1. CuIrO4 (I41md): HSE ΔH_f -0.39 eV atom⁻¹
2. ZrNi2 (Fd-3m): EAM (force field) volume per atom 13.4 Å^3/atom [expt.: volume 13.84 Å³/atom (diffraction)]
3. MgTe7Zn6 (R3m): GGA-PBEsol direction-averaged hole mass m_h (harmonic mean) 0.222 m0
4. CuAl8 (I4/mmm): EAM (force field) K_0 89 GPa
5. Al2BN2P (P3m1): rSCAN density of states within about 0.4 eV of the Fermi energy 0.121 states/eV per atom
6. TiTa2Ge2 (P4/mbm): PET-OMAD-S (machine-learned potential) minimum optical phonon frequency ω_min at the Γ point (imaginary modes negative) 81.89 1/cm
7. C4TiV2W (C2/m): BEEF-vdW density of states within about 0.2 eV of the Fermi energy 0.467 states/eV per atom
8. S2TeY2 (P-3m1): r²SCAN (remark: without LO-TO splitting) highest phonon wavenumber at q = 0 (without LO–TO splitting) 288 1/cm
9. Br6GaY (Fm-3m): DFT-LDA (remark: without LO-TO splitting) highest phonon wavenumber at q = 0 (without LO–TO splitting) 224 1/cm
10. Pt8SeS7 (P1): HSE lattice parameter along the a axis 6.447 angstrom, lattice parameter b 6.483 angstrom, unit-cell parameter c 6.635 angstrom, density 11.16 g/cm^3, nearest-neighbor distance averaged over all atoms 2.322 angstrom, minimum distance from S to its nearest neighbors 2.298 angstrom
11. NaTaO2 (P63/mmc): GGA-PBEsol (remark: without LO-TO splitting) highest phonon wavenumber at q = 0 (without LO–TO splitting) 663 1/cm
12. C3H6S (P21/c): DFT-LDA m_e* 4.72 m0
13. Co8IrPt (P3m1): r²SCAN (remark: doubtful: it includes the strain energy of another functional's geometry) ΔH_f 0.03 eV atom⁻¹
14. AsC2Nb4Zn (P-6m2), -0.75% biaxial strain in the (0001) plane: r²SCAN volume per atom 14.3 Å^3/atom
15. CrMnP2 (P63/mmc): GGA-PBEsol density of states within about 0.2 eV of the Fermi energy 0.635 states/eV per atom, spin polarization near the Fermi level -5.97 %, VRH shear modulus G 117.1 GPa, VRH-averaged elastic modulus E 289.2 GPa, elastic constant C11 257.2 GPa, elastic constant C12 98.05 GPa
16. Mo3S4Se2 (Cm), at 6 GPa: HSE06+D3 longest Se bond length in the first coordination shell 2.486 angstrom, ΔV/V_0 -9.770 %